DFT results

Crystal  Space group  Functional  Volume per atom [Å³/atom]  measured
Ga3 Ge2 Sc3 Zn1  P-62m, No. 189  r2SCAN meta-GGA  17.6  -
N1 S5 Sc6  C2/m, No. 12  r2SCAN meta-GGA  16.7  -
Fr2 Te3 Ti1  Cmcm, No. 63  r²SCAN+rVV10  43.2  -
B2 Cu1 O6 Sr2  C2/m, No. 12  r²SCAN+U  11.8  B2 Cu1 O6 Sr2 (P21/c): volume 12.26 Å³/atom (diffraction)